First-principles data

We ran DFT (r2SCAN) on Ru4Zn23In in Cmmm, no. 65 and found that its lattice constant a is 10.56 Å, its lattice constant b is 10.64 Å and its lattice constant c is 7.556 Å.
When Te substituting for Si in cadmium silicon diphosphide chalcopyrite (1/10 substitution) is calculated with DFT (r2SCAN), the lattice constant a is 5.718 Å, the lattice constant c is 10.71 Å, the mean distance from the doped site to its 4 nearest neighbours is 2.657 Å and the change in volume per atom is 3.030 %.
We ran DFT (r2SCAN) on Sn substituting for Al in full-Heusler Co2FeAl (1/8 substitution) and found that its lattice constant a is 5.698 Å, its mean distance from the doped site to its 8 nearest neighbours is 2.525 Å and its change in volume per atom is 2.111 %.
Measurements on SrTa4O11 (P6322) find a = 6.254, c = 12.332 Å (295 K, diffraction). We ran hybrid DFT (HSE06) on SrTa4O11 in P6322 and found that its lattice constant a is 6.254 Å and its lattice constant c is 12.33 Å.
When Ni substituting for Rh in Sr3InRhO6 in R-3c, no. 167 (1/4 substitution) is calculated with DFT (r2SCAN), the lattice constant a is 9.634 Å, the lattice constant c is 11.35 Å, the mean distance from the doped site to its 6 nearest neighbours is 2.013 Å and the change in volume per atom is -0.657 %.
We ran DFT (PBEsol) on Li substituting for Cu in GdAgCu4 in F-43m, no. 216 (1/16 substitution) and found that its lattice constant a is 7.065 Å, its mean distance from the doped site to its 6 nearest neighbours is 2.518 Å and its change in volume per atom is 0.499 %.
When F substituting for O in Pb2OClI in C2/m (1 in 6) is calculated with DFT (r2SCAN), the lattice constant a is 6.388 Å, the lattice constant b is 13.12 Å, the lattice constant c is 6.666 Å, the mean distance from the doped site to its 4 nearest neighbours is 2.567 Å and the change in volume per atom is -0.265 %.
When O substituting for N (site 2 of 2) in Ta2WCN2 in P1, no. 1 (1/12 substitution) is calculated with DFT (r2SCAN), the lattice constant a is 2.892 Å, the lattice constant b is 5.158 Å, the lattice constant c is 5.224 Å, the mean distance from the doped site to its 5 nearest neighbours is 2.176 Å and the change in volume per atom is 0.195 %.
When vanadium substituting for Ni in tetrataenite (NiFe) (12.5% V-doped) is calculated with DFT (r2SCAN) (remark: doubtful), the lattice constant a is 2.530 Å, the lattice constant c is 3.542 Å, the mean distance from the doped site to its 12 nearest neighbours is 2.550 Å and the change in volume per atom is 1.646 %.
When LaSnO in P4/nmm, no. 129 is calculated with DFT (r2SCAN), the lattice constant a is 4.088 Å, the lattice constant c is 8.419 Å, the density is 6.457 g/cm³, the mean distance to the nearest neighbour is 2.625 Å and the shortest distance between two atoms is 2.374 Å.
When Er substituting for Ga (next to 4 P) in Ga8P3As3Sb2 in Amm2, no. 38 (1/16 substitution) is calculated with DFT (PBEsol), the lattice constant a is 4.041 Å, the lattice constant b is 8.124 Å, the lattice constant c is 23.04 Å, the mean distance from the doped site to its 4 nearest neighbours is 2.674 Å and the change in volume per atom is 2.831 %.
When Sc substituting for Sb in Cu3SbSe4 in I-42m, no. 121 (1/4 substitution) is calculated with DFT (r2SCAN), the lattice constant a is 5.647 Å, the lattice constant c is 11.28 Å, the mean distance from the doped site to its 4 nearest neighbours is 2.575 Å and the change in volume per atom is -0.647 %.
We ran hybrid DFT (HSE06) on FeSi4P4 in P1, no. 1 and found that its lattice constant a is 4.854 Å, its lattice constant b is 5.525 Å, its lattice constant c is 6.042 Å, its density is 3.422 g/cm³, its mean distance to the nearest neighbour is 2.245 Å and its mean distance from P to its 4 nearest neighbours is 2.281 Å.
We ran DFT (r2SCAN) on Pb4SnS2Se3 in Cm, no. 8 and found that its lattice constant a is 7.428 Å, its lattice constant b is 4.288 Å, its lattice constant c is 17.68 Å, its density is 7.436 g/cm³, its mean distance to the nearest neighbour is 3.007 Å and its β of the conventional cell is 98.05 °.
When PtSe2 (P-3m1) is measured, a = 3.724, c = 5.062 Å (trigonal, C6). We ran r2SCAN+rVV10 on sudovikovite (platinum(IV) selenide) and found that its lattice constant a is 3.730 Å and its lattice constant c is 5.256 Å.
When N substituting for B in AlB2-type scandium diboride (1/16 substitution) is calculated with DFT (r2SCAN), the lattice constant a is 3.110 Å, the lattice constant c is 3.533 Å, the mean distance from the doped site to its 3 nearest neighbours is 1.831 Å and the change in volume per atom is -1.896 %.
When Ca2HgI4 in R-3m, no. 166 is calculated with r2SCAN+rVV10, the lattice constant a is 4.437 Å and the lattice constant c is 49.74 Å.
When Sc substituting for La in LaFe in R-3m, no. 166 (1/14 substitution) is calculated with DFT (PBEsol), the lattice constant a is 3.928 Å, the lattice constant c is 20.90 Å, the mean distance from the doped site to its 6 nearest neighbours is 2.743 Å and the change in volume per atom is -2.096 %.
When Fe substituting for Mn in β-MnO2 in P42/mnm (1 in 8) is calculated with DFT (r2SCAN), the lattice constant a is 4.374 Å, the lattice constant c is 2.857 Å, the mean distance from the doped site to its 6 nearest neighbours is 1.864 Å and the change in volume per atom is -0.576 %.
When Na substituting for K in CsKZnSn in Amm2, no. 38 (1/8 substitution) is calculated with DFT (r2SCAN), the lattice constant a is 6.729 Å, the lattice constant b is 11.50 Å, the lattice constant c is 8.326 Å, the mean distance from the doped site to its 15 nearest neighbours is 4.079 Å and the change in volume per atom is -0.445 %.
When Cd substituting for Mg in CaMg4Sn3 in P4/mmm, no. 123 (25% Cd-doped) is calculated with DFT (r2SCAN), the lattice constant a is 4.727 Å, the lattice constant c is 9.542 Å, the mean distance from the doped site to its 4 nearest neighbours is 2.912 Å and the change in volume per atom is 0.375 %.
We ran DFT (r2SCAN) on In substituting for Ge in BaPdGeSi2 in I4mm (1 in 5) and found that its lattice constant a is 4.482 Å, its lattice constant c is 10.47 Å, its mean distance from the doped site to its 5 nearest neighbours is 2.866 Å and its change in volume per atom is 1.799 %.
When Ge substituting for Ga in GaAl2BN4 in I-4 (1 in 5) is calculated with DFT (r2SCAN), the lattice constant a is 4.241 Å, the lattice constant c is 8.338 Å, the mean distance from the doped site to its 4 nearest neighbours is 1.875 Å and the change in volume per atom is 0.046 %.
We ran DFT (r2SCAN) on ScGaN2 in C2/m, no. 12 and found that its lattice constant a is 10.24 Å, its lattice constant b is 3.093 Å, its lattice constant c is 5.350 Å, its density is 5.664 g/cm³, its mean distance to the nearest neighbour is 2.135 Å and its β of the conventional cell is 99.06 °.